[DFT (PBEsol)] cubic CoMo [Pm-3m]: D(E) averaged from about 0.2 eV below to about 0.2 eV above EF = 1.614 states/eV per atom, electron spin polarization in an energy window around EF = -26.85 %, largest atomic spin magnetic moment = 1.542 μ_B
[RPBE] RhPt [R-3m], +2.25% shear strain between [0001] and [11-20]: D(E) averaged from about 0.2 eV below to about 0.2 eV above EF = 1.871 states/eV per atom, Fermi velocity averaged over the Fermi surface = 3.922 10⁵ m/s, strain energy = 2.354 meV/atom, shear stress τ = 2.086 GPa
[DFT (PBE)] rhombohedral SnSiGe2 [R3m]: D(E) averaged from about 0.2 eV below to about 0.2 eV above EF = 0.056 states/eV per atom
[DFT (PBE)] L12 LuAl3, biaxially strained by +2% in the (001) plane: D(E) averaged from about 0.2 eV below to about 0.2 eV above EF = 0.372 states/eV per atom, strain energy = 7.017 meV/atom, mean in-plane stress σ∥ (positive = tensile) = 3.243 GPa
[MS2] cubic AuMn [Pm-3m], in the AuZn lattice: D(E) averaged from about 0.2 eV below to about 0.2 eV above EF = 0.466 states/eV per atom, Fermi velocity averaged over the Fermi surface = 7.944 10⁵ m/s, electron spin polarization in an energy window around EF = -36.10 %, largest atomic spin magnetic moment = 3.870 μ_B; vs measured: unstrained AuMn (distorted CsCl type, P4/mmm): ordered moment 3.5 μB (for Mn)
[DFT (PBEsol)] cubic LiCa2Tl [Fm-3m]: D(E) averaged from about 0.2 eV below to about 0.2 eV above EF = 0.495 states/eV per atom, Fermi velocity averaged over the Fermi surface = 3.450 10⁵ m/s, G_VRH = 21.38 GPa, VRH Young's modulus = 51.69 GPa, second-order elastic constant C11 = 46.13 GPa, second-order elastic constant C12 = 21.35 GPa
[DFT (PBEsol)] hexagonal Pt2SbAs [P-6m2] (remark: doubtful: the average over energy may be far from the value at the Fermi level itself, and can even change the other way): D(E) averaged from about 0.2 eV below to about 0.2 eV above EF = 0.479 states/eV per atom
[r²SCAN+D3(BJ)] NbSn2S5Se [P3m1]: D(E) averaged from about 0.2 eV below to about 0.2 eV above EF = 0.273 states/eV per atom
[WC] monoclinic Zr2Ni2GeSi3 [Pm], in the Ti2Ni2GeSi3 lattice: D(E) averaged from about 0.2 eV below to about 0.2 eV above EF = 0.543 states/eV per atom
[DFT-LDA] orthorhombic WTaAg2 [Imm2], under 3 GPa: D(E) averaged from about 0.2 eV below to about 0.2 eV above EF = 0.936 states/eV per atom, Fermi velocity averaged over the Fermi surface = 2.789 10⁵ m/s
[DFT (PBE)] trigonal TiYAl2O6 [P-3m1]: D(E) averaged from about 0.2 eV below to about 0.2 eV above EF = 0.268 states/eV per atom, electron spin polarization in an energy window around EF = 100 %, largest atomic spin magnetic moment = 0.867 μ_B
[DFT (PBEsol)] Ge [Ia-3], at 2 GPa: D(E) averaged from about 0.2 eV below to about 0.2 eV above EF = 0.191 states/eV per atom
[DFT (PBE)] monoclinic K2PbSiTe4 [C2/m], biaxially strained by -1.5% in the (001) plane: D(E) averaged from about 0.2 eV below to about 0.2 eV above EF = 0.498 states/eV per atom, strain energy = 2.336 meV/atom, mean in-plane stress σ∥ (positive = tensile) = -0.709 GPa
[DFT (PBE)] tetragonal PtNiGa2 [P4/mmm]: D(E) averaged from about 0.2 eV below to about 0.2 eV above EF = 0.452 states/eV per atom
[DFT (PBEsol)] orthorhombic ZrNiSi2 [Pmc21], biaxially strained by +1% in the (100) plane: D(E) averaged from about 0.2 eV below to about 0.2 eV above EF = 0.567 states/eV per atom, strain energy = 2.785 meV/atom, mean in-plane stress σ∥ (positive = tensile) = 3.022 GPa
[SCAN] hexagonal Li2CdGe [P-6m2]: D(E) averaged from about 0.2 eV below to about 0.2 eV above EF = 0.450 states/eV per atom, Fermi velocity averaged over the Fermi surface = 8.463 10⁵ m/s
[WC] Nb2CP [P63/mmc]: D(E) averaged from about 0.2 eV below to about 0.2 eV above EF = 0.325 states/eV per atom
[DFT-LDA] trigonal SrMn2As2 [P-3m1], +2% (0001) biaxial strain, out-of-plane dimension fixed (remark: not the ground state): D(E) averaged from about 0.2 eV below to about 0.2 eV above EF = 0.847 states/eV per atom, electron spin polarization in an energy window around EF = -10.25 %, largest atomic spin magnetic moment = 2.309 μ_B; vs measured: unstrained SrMn2As2 (trigonal CaAl2Si2-type, P-3m1): ordered moment 3.6 μB (for Mn, neutron diffraction)
[DFT (PBEsol)] tetragonal RuCoSi2 [P4/mmm]: D(E) averaged from about 0.2 eV below to about 0.2 eV above EF = 0.461 states/eV per atom
[PBEsol+D3(BJ)] trigonal AuBiS2 [P3m1], in the AuBiSe2 lattice: D(E) averaged from about 0.2 eV below to about 0.2 eV above EF = 0.238 states/eV per atom, Fermi velocity averaged over the Fermi surface = 3.868 10⁵ m/s
[DFT (PBE)] Ba2ZrTaO6 [P4/mmm], +1% uniaxial strain along [100]: D(E) averaged from about 0.2 eV below to about 0.2 eV above EF = 0.201 states/eV per atom, strain energy = 1.091 meV/atom, stress along the uniaxial loading direction (positive for tension) = 2.525 GPa
[DFT (PBEsol)] trigonal HfMo3N4 [P-3m1], biaxially strained by -3% in the (0001) plane: D(E) averaged from about 0.2 eV below to about 0.2 eV above EF = 0.344 states/eV per atom, strain energy = 39.53 meV/atom, mean in-plane stress σ∥ (positive = tensile) = -21.78 GPa
[DFT (PBEsol)] orthorhombic LuGe2 [Cmmm], biaxially strained by +2% in the (100) plane: D(E) averaged from about 0.2 eV below to about 0.2 eV above EF = 0.363 states/eV per atom, strain energy = 6.574 meV/atom, mean in-plane stress σ∥ (positive = tensile) = 2.659 GPa
[DFT (r2SCAN)] tetragonal Cd7Si [P4/mmm], ε_[001] = +1%, uniaxial: D(E) averaged from about 0.2 eV below to about 0.2 eV above EF = 0.341 states/eV per atom, stress along the uniaxial loading direction (positive for tension) = 0.731 GPa
[WC] orthorhombic LaPt [Cmcm], in the LaAu lattice: D(E) averaged from about 0.2 eV below to about 0.2 eV above EF = 0.756 states/eV per atom, Fermi velocity averaged over the Fermi surface = 5.293 10⁵ m/s
[DFT (PBE)] La2NiSiO6 [P4/mmm]: D(E) averaged from about 0.2 eV below to about 0.2 eV above EF = 0.188 states/eV per atom, electron spin polarization in an energy window around EF = -58.86 %, largest atomic spin magnetic moment = 0.438 μ_B
[DFT-LDA] tetragonal MnFeAl2Sn2 [P-4m2]: D(E) averaged from about 0.2 eV below to about 0.2 eV above EF = 0.811 states/eV per atom, electron spin polarization in an energy window around EF = -59.96 %, largest atomic spin magnetic moment = 1.769 μ_B
[revPBE] orthorhombic TiTaO4 [Cmmm]: D(E) averaged from about 0.2 eV below to about 0.2 eV above EF = 0.503 states/eV per atom, electron spin polarization in an energy window around EF = 49.75 %, largest atomic spin magnetic moment = 0.395 μ_B
[DFT (PBEsol)] B20 manganese silicide [P213], -1.5% (001) biaxial strain, out-of-plane dimension fixed: D(E) averaged from about 0.2 eV below to about 0.2 eV above EF = 0.675 states/eV per atom, electron spin polarization in an energy window around EF = -38.77 %, largest atomic spin magnetic moment = 0.918 μ_B; vs measured: unstrained MnSi (B20, P213): ordered moment 0.4 μB (for Mn, approximate, helical ordered state)
[SCAN] orthorhombic HfZr2TiSi4 [Pmm2]: D(E) averaged from about 0.2 eV below to about 0.2 eV above EF = 0.389 states/eV per atom
[LAK] TiRh3 [Pm-3m]: D(E) averaged from about 0.2 eV below to about 0.2 eV above EF = 0.845 states/eV per atom, Fermi velocity averaged over the Fermi surface = 4.288 10⁵ m/s
[WC] hexagonal LaZn3C2 [P6/mmm] (remark: doubtful): D(E) averaged from about 0.2 eV below to about 0.2 eV above EF = 0.354 states/eV per atom